Computed values

## orthorhombic Bi2Se3 [Pnma], V on Bi's site
the study of a defect (r2SCAN+rVV10, along one configuration coordinate) results
defect emission linewidth (FWHM) at T = 300 K: 0.27 eV
defect Huang-Rhys factor S: 16.1

## Ca₃InO [Pm3̄m, #221]
r2SCAN meta-GGA results
volume per atom: 23.0 Å^3/atom

## SrNi₄O₈ [R3̄m, #166], start: r²SCAN+U
spin-polarised G0W0 from r2SCAN+U (with r2SCAN+U's spin-orbit coupling added) results
lowest unoccupied d level relative to the conduction band minimum from G₀W₀ on top of r²SCAN+U including spin-orbit coupling: 0.00 eV

## Ca₂NiB [P6̄m2, #187]
r2SCAN meta-GGA results
total magnetic moment per atom: 0.00 μ_B/atom

## Y₁₅CrAu₁₆ [Fm3̄m, #225]
r2SCAN meta-GGA results
calculated density: 10.36 g/cm³
ΔE vs. competing phases: 64 meV atom⁻¹
crystal binding energy relative to isolated atoms: 4.61 eV per atom
total DOS at the Fermi energy: 0.59 per eV per atom

## Sc₂SbS [Pnma, #62]
r2SCAN meta-GGA results
calculated density: 4.58 g/cm³
ΔE vs. competing phases: -10 meV atom⁻¹
crystal binding energy relative to isolated atoms: 5.01 eV per atom
total DOS at the Fermi energy: 0.36 per eV per atom

## PrLuO₃ perovskite
r2SCAN meta-GGA results
volume per atom: 14.4 Å^3/atom

## AgZnGaTe₃ [Cm, #8]
r2SCAN+rVV10 results
total magnetic moment per atom: 0.00 μ_B/atom

## ScTaO₄ [P2₁/c, #14]
r2SCAN meta-GGA results
self-trapped hole (STH) level above Ev: 1.98 eV
self-trapping energy for holes: 0.726 eV

## BaTeS₃ [Pnma, #62], neutral point defect Vac_S
r2SCAN meta-GGA results
vacancy-induced change in total magnetic moment: 0.00 Bohr magnetons

## Sr₈V₆O₁₉ [Amm2, #38], neutral point defect Va_O
r2SCAN meta-GGA results
vacancy-induced change in total magnetic moment: 1.03 Bohr magnetons

## paratellurite (TeO₂)
HSE06 hybrid DFT results
calculated electronic band gap: 4.16 eV
measured: band gap 3.58 eV (powder, 295 K, diffuse reflectance)

## Cu₂InAlTe₄ [I4̄, #82], point defect Ni_Cu
the study of a defect (r2SCAN+rVV10, against HSE06's band edges) results
E_form (mid-gap Fermi level, growth conditions favoring the defect): 0.71 eV

## CaHg7Zn24Se32 [Cm]
HSEsol results
total magnetic moment per atom: 0.00 μ_B/atom

## In2SiSe [I-42d]
TASK results
calculated smallest vertical gap minus fundamental gap at the TASK level: 0.00 eV

## LaCo₈Si₅ [I4/mcm, #140]
r2SCAN meta-GGA results
calculated density: 7.14 g/cm³
ΔE vs. competing phases: 33 meV atom⁻¹
crystal binding energy relative to isolated atoms: 5.06 eV per atom
total DOS at the Fermi energy: 0.35 per eV per atom

## Mg₂GeSiN₄ [Pmn2₁, #31]
HSE06 hybrid DFT results
total magnetic moment per atom: 0.00 μ_B/atom

## Ba4Ti3O10 [Fmm2]
r2SCAN meta-GGA results
ε∞ (r2SCAN): 4.97

## double perovskite Sr₂ScSbO₆ [P2₁/c, #14]
r2SCAN, at 300 K with vibrations results
mean atomic volume at T = 300 K (r²SCAN, lattice vibrations included): 13.18 Å^3/atom

## Ni₃CoO₆ [R3̄, #148]
r2SCAN meta-GGA results
total magnetic moment per atom: 0.30 μ_B/atom

## Y₃GaN₂ [P6₃/mmc, #194], (101̄0) slab
r2SCAN+rVV10 results
surface energy: 1.26 J m-2

## Nb₄NiSi [P4/mcc, #124]
r2SCAN meta-GGA results
total magnetic moment per atom: 0.00 μ_B/atom

## CdZr₆N₄ [Cmcm, #63]
DFT (PBEsol) results
volume per atom: 14.4 Å^3/atom

## hexagonal Bi₂Ge₂Te₅
r2SCAN+rVV10 results
calculated density: 7.14 g/cm³
ΔE vs. competing phases: 35 meV atom⁻¹
crystal binding energy relative to isolated atoms: 3.01 eV per atom
measured: density 7.17 g/cm³ (trigonal, 293 K, from X-ray cell)

## LaHSiO₃ [P6̄2c, #190]
r2SCAN meta-GGA results
total magnetic moment per atom: 0.00 μ_B/atom

## GeSb2Te4 [R3m]
r2SCAN+D4 results
calculated electronic band gap: 0.29 eV

## TaNiTe₂ [Pmna, #53]
r2SCAN+rVV10 results
E_f: -0.42 eV per atom

## Li₃V₆O₁₆ [Pm, #6], (1 0 1̄) slab
RPBE results
remark: relaxed again to a volume 9% larger than its try's
RPBE adsorption energy of H: -0.25 eV

## Ba2YIrO6 [Fm-3m]
r2SCAN meta-GGA results
bulk modulus: 153 GPa

## Sc11Ir4In9 [Cmmm]
r2SCAN+rVV10 results
bulk modulus: 94 GPa

## Ti₃SiN [Cmcm, #63], dilute Nb dopant
r2SCAN meta-GGA results
enthalpy of solution of Nb: -0.37 eV
dissolution energy of niobium at saturation: 0.33 eV
ΔV_rel(Nb): 1.5 Å³

## YMnW₂O₈ [P1̄, #2], neutral point defect Vac_Mn, manganese-rich environment
r2SCAN+U results
ΔEf: 1.42 eV